compound  space group  case  functional  result  experiment
ordered Ba0.5Sr1.5Cd2Bi2S  Amm2  at 6 GPa  DFT (r2SCAN)  theoretical band gap 0.00 eV  -
Co3Cu5  P4/mmm  -  MACE-MPA-0 (machine-learned potential)  shear modulus (Hill average) 61.00 GPa; Young's modulus (Hill average) 161.1 GPa; elastic constant C11 267.9 GPa; elastic constant C12 75.38 GPa; elastic constant C13 121.3 GPa; elastic constant C33 181.2 GPa  -
CdGeI4  C2/m  -  r²SCANh  theoretical smallest direct gap 2.912 eV  -
MgIn2SeSTe2  P1  P1 order with 50% unlike pairs  MACE-MPA-0+D3(BJ) (machine-learned potential)  volume 30.8 Å³ per atom  -
YHg2Ga2  I4/mmm  -  WC  density of states within about 0.2 eV of the Fermi level 0.229 states/eV per atom  -
Gd2CuPtAl8Ge4  C2/m  -  SevenNet-l3i5 (machine-learned potential)  volume 19.6 Å³ per atom  -
magnesium nitride  P-3m1  +3% biaxial strain in the (11-20) plane  r²SCANh  theoretical band gap 2.70 eV  unstrained Mg3N2 (anti-bixbyite, Ia-3): band gap 2.8 eV
SO2  Fm-3m  -  DFT (LDA)  volume 9.5 Å³ per atom  SO2 (Aea2): volume 18.45 Å³/atom (143 K, diffraction)